Calculated properties

DD-RSH-CAM with spin-orbit coupling gives SrSnS2 [P21/c] a calculated band gap of 2.0 eV. PBE gives calcite-type titanium borate [No. 167] a calculated band gap of 0.0 eV. r²SCAN+U predicts that CrLi2O3 [No. 13] has a calculated band gap of 1.7 eV. HSE06 predicts that BiKCs2 [No. 194] has a calculated band gap of 0.5 eV. HSE06 gives Ra2LuTaO6 [Fm-3m] a calculated band gap of 5.1 eV. HSE06 predicts that 2H-TaLiS2 has a calculated band gap of 1.1 eV. r²SCAN+rVV10 predicts that ordered LaI2.25Br0.75 [No. 25] has a calculated band gap of 2.3 eV. HSE06 predicts that LiSr2AlO4 [Cmc21] has a calculated band gap of 4.8 eV. HSE06 predicts that Cu2TiO3 [C2/m] has a calculated band gap of 2.5 eV. HSE06 predicts that LuK3Br6 [No. 167] has a calculated band gap of 5.8 eV. vdW-DF3-opt2 gives KAgO [Cmme] a calculated band gap of 1.5 eV. r²SCAN+rVV10 predicts that RbLaZnTe3 [Cmcm] has a calculated band gap of 1.9 eV. HSE06 gives Ba2SbBr [No. 225] a calculated band gap of 1.7 eV. r²SCAN+U predicts that Li2CuMn3O8 [C2/m] has a calculated band gap of 0.2 eV. r²SCAN+rVV10 gives CeMgF6 [R-3] a calculated band gap of 3.2 eV. HSE06 predicts that WSnBa2O6 [No. 225] has a calculated band gap of 1.5 eV. HSE06 gives ZrI2Cl [Pmmn] a calculated band gap of 0.8 eV. HSE06 gives IrAsTe [P213] a calculated band gap of 1.5 eV. In experiments on CsH (Fm-3m), the band gap is 4.4 eV (at zero pressure). HSE06 predicts that CsCl-type cesium hydride has a calculated band gap of 3.6 eV. r2SCAN gives chromium trifluoride [No. 227] a calculated band gap of 2.9 eV. r2SCAN predicts that Fe2Cs2O3Se [No. 155] has a calculated band gap of 2.3 eV. In the lab, SbSI (Pnma) shows a band gap of 1.89 eV (paraelectric orthorhombic Pnma, single crystal, 300 K, optical absorption spectroscopy). HSE06 predicts that paraelectric antimony sulfide iodide has a calculated band gap of 2.2 eV. HSE06 gives titanium nitride fluoride [No. 129] a calculated band gap of 1.6 eV. r²SCAN+rVV10 gives TeI2 [Pbca] a calculated band gap of 1.1 eV. r2SCAN gives Co3Sr3O8 [No. 147] a calculated band gap of 0.4 eV. HSE06 predicts that NH4CdCl3-type strontium hafnium selenide has a calculated band gap of 0.9 eV. HSE06 gives Ge2SbAsTe5 [No. 156] a calculated band gap of 0.4 eV. HSE06 gives sodium cyanate [No. 160] a calculated band gap of 6.0 eV. HSE06 predicts that TmNaCs2O3 [No. 12] (remark: 4f levels left out) has a calculated band gap of 4.1 eV. r2SCAN predicts that CsSbO3 [No. 148] has a calculated band gap of 3.4 eV. HSE06 gives BiSeCl [Pnma] a calculated band gap of 2.4 eV. HSE06 predicts that ordered K0.75Na0.25F [No. 221] has a calculated band gap of 7.7 eV.